DFT results

Crystal & Space group & System & Theory & Remark & Highest optical phonon frequency at Γ [1/cm] & measured \\
\hline
Cl2F4InTl & C2/m, No. 12 & - & PET-MAD-S 1.6 (machine-learned potential) & without LO-TO splitting & 484 & - \\
SrMoO4 & R-3m & - & PBEsol+U & without LO-TO splitting & 788 & SrMoO4 (I41/a): highest zone-centre phonon = 887 cm⁻¹ (powder, Raman) \\
Ge6O8Si & F-43m, No. 216 & in the unit cell of Sn6SiO8 & r²SCAN & without LO-TO splitting & 764 & - \\
BC8 Si & - & [001] axis strained uniaxially by -1.5% & GFN1-xTB (tight binding) & without LO-TO splitting & 398 & unstrained Si (Fd-3m): highest zone-centre phonon = 523 cm⁻¹ (298 K, Raman scattering) \\